HSE run on tetragonal Ga2CoS4 (I-4, No. 82) (remark: without scattering by spins) finished: aa component of the lattice thermal conductivity tensor at 300 K (phonon Boltzmann equation, DFT-HSE06) = 15.67 W m⁻¹ K⁻¹, b-axis lattice thermal conductivity at 300 K (HSE06, phonon BTE) = 15.67 W m⁻¹ K⁻¹, component of the lattice thermal conductivity tensor along c at 300 K (DFT-HSE06, BTE) = 21.16 W m⁻¹ K⁻¹, isotopically pure mean κL at 300 K (HSE06, BTE) = 17.79 W m⁻¹ K⁻¹, maximum directional lattice thermal conductivity κ_lat at T = 300 K (BTE with HSE06 force constants) = 21.16 W m⁻¹ K⁻¹
HSE run on trigonal InGeO3 (P-31m, No. 162) finished: aa component of the lattice thermal conductivity tensor at 300 K (phonon Boltzmann equation, DFT-HSE06) = 25.18 W m⁻¹ K⁻¹, b-axis lattice thermal conductivity at 300 K (HSE06, phonon BTE) = 25.18 W m⁻¹ K⁻¹, component of the lattice thermal conductivity tensor along c at 300 K (DFT-HSE06, BTE) = 13.54 W m⁻¹ K⁻¹, phonon mean free path at which the normalized cumulative κL reaches 0.5 (BTE with HSE06, T = 300 K) = 240.1 nm, isotopically pure mean κL at 300 K (HSE06, BTE) = 21.52 W m⁻¹ K⁻¹, fractional four-phonon scattering rate Γ4/Γ_tot of heat-carrying phonons at 300 K from the HSE06 Boltzmann transport equation (BTE) = 3.3 %
HSE run on tetragonal Nb2AcCsO7 (P4/mmm, No. 123) finished: aa component of the lattice thermal conductivity tensor at 300 K (phonon Boltzmann equation, DFT-HSE06) = 4.01 W m⁻¹ K⁻¹, b-axis lattice thermal conductivity at 300 K (HSE06, phonon BTE) = 4.01 W m⁻¹ K⁻¹, component of the lattice thermal conductivity tensor along c at 300 K (DFT-HSE06, BTE) = 0.81 W m⁻¹ K⁻¹, phonon mean free path at which the normalized cumulative κL reaches 0.5 (BTE with HSE06, T = 300 K) = 3.2 nm, isotopically pure mean κL at 300 K (HSE06, BTE) = 2.95 W m⁻¹ K⁻¹, fractional four-phonon scattering rate Γ4/Γ_tot of heat-carrying phonons at 300 K from the HSE06 Boltzmann transport equation (BTE) = 16.3 %
HSE run on ilmenite SnZnO3 finished: aa component of the lattice thermal conductivity tensor at 300 K (phonon Boltzmann equation, DFT-HSE06) = 7.18 W m⁻¹ K⁻¹, b-axis lattice thermal conductivity at 300 K (HSE06, phonon BTE) = 7.18 W m⁻¹ K⁻¹, component of the lattice thermal conductivity tensor along c at 300 K (DFT-HSE06, BTE) = 4.96 W m⁻¹ K⁻¹, phonon mean free path at which the normalized cumulative κL reaches 0.5 (BTE with HSE06, T = 300 K) = 37.9 nm, isotopically pure mean κL at 300 K (HSE06, BTE) = 6.51 W m⁻¹ K⁻¹, fractional four-phonon scattering rate Γ4/Γ_tot of heat-carrying phonons at 300 K from the HSE06 Boltzmann transport equation (BTE) = 13.8 %
HSE run on monoclinic CuBSeS (Cc, No. 9) finished: aa component of the lattice thermal conductivity tensor at 300 K (phonon Boltzmann equation, DFT-HSE06) = 7.22 W m⁻¹ K⁻¹, b-axis lattice thermal conductivity at 300 K (HSE06, phonon BTE) = 6.41 W m⁻¹ K⁻¹, component of the lattice thermal conductivity tensor along c at 300 K (DFT-HSE06, BTE) = 7.88 W m⁻¹ K⁻¹, phonon mean free path at which the normalized cumulative κL reaches 0.5 (BTE with HSE06, T = 300 K) = 143.4 nm, isotopically pure mean κL at 300 K (HSE06, BTE) = 7.32 W m⁻¹ K⁻¹, fractional four-phonon scattering rate Γ4/Γ_tot of heat-carrying phonons at 300 K from the HSE06 Boltzmann transport equation (BTE) = 6.3 %
HSE run on chalcopyrite ZnSnP2 (I-42d) finished: aa component of the lattice thermal conductivity tensor at 300 K (phonon Boltzmann equation, DFT-HSE06) = 37.24 W m⁻¹ K⁻¹, b-axis lattice thermal conductivity at 300 K (HSE06, phonon BTE) = 37.24 W m⁻¹ K⁻¹, component of the lattice thermal conductivity tensor along c at 300 K (DFT-HSE06, BTE) = 39.02 W m⁻¹ K⁻¹, phonon mean free path at which the normalized cumulative κL reaches 0.5 (BTE with HSE06, T = 300 K) = 442.3 nm, isotopically pure mean κL at 300 K (HSE06, BTE) = 42.63 W m⁻¹ K⁻¹, fractional four-phonon scattering rate Γ4/Γ_tot of heat-carrying phonons at 300 K from the HSE06 Boltzmann transport equation (BTE) = 12.7 %; vs lab value: thermal conductivity = 4.2 W/(m K) (polycrystal, 300 K, flash thermal diffusivity)
HSE run on KZnAs (P63/mmc) finished: aa component of the lattice thermal conductivity tensor at 300 K (phonon Boltzmann equation, DFT-HSE06) = 4.42 W m⁻¹ K⁻¹, b-axis lattice thermal conductivity at 300 K (HSE06, phonon BTE) = 4.42 W m⁻¹ K⁻¹, component of the lattice thermal conductivity tensor along c at 300 K (DFT-HSE06, BTE) = 1.32 W m⁻¹ K⁻¹, phonon mean free path at which the normalized cumulative κL reaches 0.5 (BTE with HSE06, T = 300 K) = 19.4 nm, isotopically pure mean κL at 300 K (HSE06, BTE) = 3.44 W m⁻¹ K⁻¹, fractional four-phonon scattering rate Γ4/Γ_tot of heat-carrying phonons at 300 K from the HSE06 Boltzmann transport equation (BTE) = 18.1 %
HSE run on monoclinic Sc2GeTe4 (C2/m, No. 12) finished: aa component of the lattice thermal conductivity tensor at 300 K (phonon Boltzmann equation, DFT-HSE06) = 0.79 W m⁻¹ K⁻¹, b-axis lattice thermal conductivity at 300 K (HSE06, phonon BTE) = 1.04 W m⁻¹ K⁻¹, component of the lattice thermal conductivity tensor along c at 300 K (DFT-HSE06, BTE) = 0.84 W m⁻¹ K⁻¹, phonon mean free path at which the normalized cumulative κL reaches 0.5 (BTE with HSE06, T = 300 K) = 7.8 nm, isotopically pure mean κL at 300 K (HSE06, BTE) = 0.90 W m⁻¹ K⁻¹, fractional four-phonon scattering rate Γ4/Γ_tot of heat-carrying phonons at 300 K from the HSE06 Boltzmann transport equation (BTE) = 16.3 %
HSE run on orthorhombic CuHo2KSe4 (Cmcm, No. 63) finished: aa component of the lattice thermal conductivity tensor at 300 K (phonon Boltzmann equation, DFT-HSE06) = 2.57 W m⁻¹ K⁻¹, b-axis lattice thermal conductivity at 300 K (HSE06, phonon BTE) = 1.31 W m⁻¹ K⁻¹, component of the lattice thermal conductivity tensor along c at 300 K (DFT-HSE06, BTE) = 1.42 W m⁻¹ K⁻¹, phonon mean free path at which the normalized cumulative κL reaches 0.5 (BTE with HSE06, T = 300 K) = 25.9 nm, isotopically pure mean κL at 300 K (HSE06, BTE) = 1.78 W m⁻¹ K⁻¹, fractional four-phonon scattering rate Γ4/Γ_tot of heat-carrying phonons at 300 K from the HSE06 Boltzmann transport equation (BTE) = 13.0 %
HSE run on orthorhombic Sn2SrO5 (Pbam, No. 55) finished: aa component of the lattice thermal conductivity tensor at 300 K (phonon Boltzmann equation, DFT-HSE06) = 3.57 W m⁻¹ K⁻¹, b-axis lattice thermal conductivity at 300 K (HSE06, phonon BTE) = 5.91 W m⁻¹ K⁻¹, component of the lattice thermal conductivity tensor along c at 300 K (DFT-HSE06, BTE) = 6.66 W m⁻¹ K⁻¹, phonon mean free path at which the normalized cumulative κL reaches 0.5 (BTE with HSE06, T = 300 K) = 48.1 nm, isotopically pure mean κL at 300 K (HSE06, BTE) = 5.45 W m⁻¹ K⁻¹, fractional four-phonon scattering rate Γ4/Γ_tot of heat-carrying phonons at 300 K from the HSE06 Boltzmann transport equation (BTE) = 5.6 %
HSE run on monoclinic Nb3InO9 (P2_1, No. 4) finished: aa component of the lattice thermal conductivity tensor at 300 K (phonon Boltzmann equation, DFT-HSE06) = 1.49 W m⁻¹ K⁻¹, b-axis lattice thermal conductivity at 300 K (HSE06, phonon BTE) = 1.75 W m⁻¹ K⁻¹, component of the lattice thermal conductivity tensor along c at 300 K (DFT-HSE06, BTE) = 1.62 W m⁻¹ K⁻¹, phonon mean free path at which the normalized cumulative κL reaches 0.5 (BTE with HSE06, T = 300 K) = 1.8 nm, isotopically pure mean κL at 300 K (HSE06, BTE) = 1.62 W m⁻¹ K⁻¹, fractional four-phonon scattering rate Γ4/Γ_tot of heat-carrying phonons at 300 K from the HSE06 Boltzmann transport equation (BTE) = 15.5 %
HSE run on monoclinic LuYO4 (Cm, No. 8) finished: aa component of the lattice thermal conductivity tensor at 300 K (phonon Boltzmann equation, DFT-HSE06) = 16.32 W m⁻¹ K⁻¹, b-axis lattice thermal conductivity at 300 K (HSE06, phonon BTE) = 15.76 W m⁻¹ K⁻¹, component of the lattice thermal conductivity tensor along c at 300 K (DFT-HSE06, BTE) = 11.69 W m⁻¹ K⁻¹, phonon mean free path at which the normalized cumulative κL reaches 0.5 (BTE with HSE06, T = 300 K) = 53.5 nm, isotopically pure mean κL at 300 K (HSE06, BTE) = 14.60 W m⁻¹ K⁻¹, fractional four-phonon scattering rate Γ4/Γ_tot of heat-carrying phonons at 300 K from the HSE06 Boltzmann transport equation (BTE) = 2.9 %